With r2SCAN-L, we obtain for Ca1 N4 Sr1 Zr2 (space group Imma) (remark: doubtful: it includes the strain energy of another functional's geometry) an E_form of -1.37 eV/atom.

Calculations on Pb substituting for In in a sheet of Ga1 In1 Te2 (1-in-9 replacement) with DFT (PBEsol) yield a substitution energy of 1.09 eV.

Calculations on C1 N5 Nb4 Ta2 (space group C2/m) with r2SCAN meta-GGA yield a volume per atom of 10.7 Å^3/atom.

With DFT-LDA, we obtain for a neutral missing Mg atom (site 2 of 3) in Bi1 Mg5 Rh6 (space group C2/m) (periodic cell with 36 atoms) a DOS within ~0.4 eV of E_F of 0.528 states/eV per atom.

With N12, we obtain for a neutral Au vacancy (next to 2 Ag and 10 Au) in Au7Ag2 (space group P-31m) (27-atom cell, Au-rich) (remark: doubtful: it includes the strain energy of another functional's geometry) a formation enthalpy of 0.95 eV.

With HSE06 hybrid DFT, we obtain for Pb1 S1 Se1 Sn1 (space group R3m) a cell parameter a of 4.231 Å, a length of lattice vector c of 41.95 Å, a ρ of 6.695 g/cm^3, an avg. NN distance r_NN of 2.911 Å and a minimum nearest-neighbour distance of 2.843 Å.

Calculations on Al2 Cu2 S1 Se3 (space group C2) with HSE06 hybrid DFT yield a calculated maximum gap around the Fermi energy of 2.459 eV and a calculated HOMO-LUMO energy gap ΔE_HL of 2.459 eV.

Calculations on Au1 Nb8 (space group I4/mmm) with MACE-MPA-0 (machine-learned potential) yield a volume per atom of 18.1 Å^3/atom.

Calculations on the (101) Ruddlesden-Popper Sr3Fe2O6 surface (film 3.7 angstroms in thickness) with r2SCAN+rVV10 (remark: not the ground state) yield a max. atomic spin moment m_s of 3.750 Bohr magnetons.

Calculations on Ge substituting for C in C1 N2 Ti3 (space group P2_1/m) (1-in-4 replacement) with PET-OMAD-S (machine-learned potential) yield a substitution energy of 4.31 eV.

With HSE06 hybrid DFT, we obtain for the (100) F4 K1 Mo1 Na1 O2 surface (space group P4/nmm) (film 9.0 angstroms in thickness) a calculated E_g of 3.27 eV.

With r2SCAN meta-GGA, we obtain for a neutral missing Pt atom (site 2 of 2) in Pt3 Rb2 S4 (space group Fmmm) (periodic cell with 36 atoms) an average outward movement of the atoms coordinating the defect site of 0.300 Å and a max. displacement of host atoms of 0.433 Å.

With HSE06 hybrid DFT, we obtain for As substituting for Si in Heusler MnCo2Si (space group Fm-3m) (1-in-8 replacement) a DOS within ~0.4 eV of E_F of 0.247 states/eV per atom, a spin polarisation near the Fermi level of 35.45 %, a total magnetization of the cell of 41.28 Bohr magnetons and a max. atomic spin moment m_s of 3.513 Bohr magnetons.

Experimentally, PtO2 (P-3m1) has a band gap of 1.8 eV (nanostructure, quoted from Jin et al.). With HSE06 hybrid DFT, we obtain for pyrite-type PtO2 a calculated E_g of 1.20 eV.

Calculations on Al substituting for Pb (site 2 of 2) in Hg1 Pb3 Se6 Sn2 (space group P-1) (1-in-9 replacement) with rev-vdW-DF2 yield a DOS within ~0.4 eV of E_F of 0.172 states/eV per atom.

With DFT (PBEsol), we obtain for the (100) surface of Ga2AlN2As (space group Imm2) (3.4 Å film) a surface formation energy of 0.69 J m⁻².

With r2SCAN meta-GGA, we obtain for Sr substituting for Na in Ag1 Ba1 Na1 Se4 Sn1 (space group I-4) (1-in-4 replacement) a cell parameter a of 7.509 Å, a length of lattice vector c of 8.379 Å, an average distance from the dopant site to its 4 nearest neighbors of 3.088 Å and a relative change in volume per atom of 1.000 %.

With r2SCAN+SOC, we obtain for F6 Ge1 Sr1 (space group Fm-3m) a volume per atom of 18.6 Å^3/atom.

With HSE12s, we obtain for a film with its surfaces parallel to the (110) planes of Ti2 Zn1 Zr3 (approximately 9 Å thick, with V on the outermost Ti sites) a DOS within ~0.2 eV of E_F of 0.852 states/eV per atom.

With DFT-LDA, we obtain for a neutral W vacancy in Ta4WRu3 (space group I4/mmm) (32-atom cell, from the pure elements) (remark: doubtful: it includes the strain energy of another functional's geometry) a formation enthalpy of 2.43 eV.

With DFT (PBEsol), we obtain for Ag substituting for Al in D03-ordered Fe3Al (25% Ag doping) a DOS within ~0.4 eV of E_F of 0.988 states/eV per atom, a spin polarisation near the Fermi level of -33.26 %, a total magnetization of the cell of 24.92 Bohr magnetons and a max. atomic spin moment m_s of 2.445 Bohr magnetons.

Calculations on Ga substituting for Zn in Cr3 O8 Zn2 (space group C2/m) (1-in-4 replacement) with r2SCAN meta-GGA yield a DOS within ~0.4 eV of E_F of 0.278 states/eV per atom, a spin polarisation near the Fermi level of 100 %, a total magnetization of the cell of 13 Bohr magnetons and a max. atomic spin moment m_s of 2.034 Bohr magnetons.

Calculations on a sheet of HfZrS3Se (space group C2/m) (1 layer) with rVV10 yield a cleavage energy of 0.37 J m⁻².

Calculations on the (100) Fe1 Ge1 Rh2 surface (space group I4/mmm) (film 7.9 angstroms in thickness) with DFT-LDA yield a vacuum work function of 5.02 eV.

With SevenNet-l3i5 (machine-learned potential), we obtain for a neutral Bi vacancy in TiBiSe2 (space group P-6m2) (36-atom cell, from the pure elements) a formation enthalpy of -0.05 eV.

Calculations on Hf1 S1 Se1 (space group C2/c) with HSE06+D3 (remark: doubtful) yield an electron effective mass of 0.53 m0.

With BEEF-vdW, we obtain for In substituting for vanadium in Nb1 O5 V1 (space group Pnma) (1-in-4 replacement) (remark: doubtful) a total magnetization of the cell of 2.002 Bohr magnetons.

Calculations on an isolated sheet of P1 Si1 (space group R-3m) (3-layer slab) with DFT-LDA yield a cleavage energy of 0.21 J m⁻².

With HSEsol, we obtain for the (010) B1 Co1 Ni1 surface (space group Fdd2) (film 9.2 angstroms in thickness) a calculated E_g of 0.00 eV.

With MACE-MPA-0 (machine-learned potential), we obtain for the (010) surface of RuRh2Pt6 (space group C2/m) (7.7 Å film) a surface formation energy of 2.15 J m⁻².

Calculations on a neutral Ga vacancy in a sheet of GaSF (48-atom cell) with DFT (PBEsol) (remark: doubtful) yield an electron affinity of 6.43 eV.

Calculations on a neutral Au-on-Ga antisite in Au3GaAl2 (space group P21/m) (24-atom cell) with r2SCAN meta-GGA yield an average outward movement of the atoms coordinating the defect site of 0.062 Å and a max. displacement of host atoms of 0.186 Å.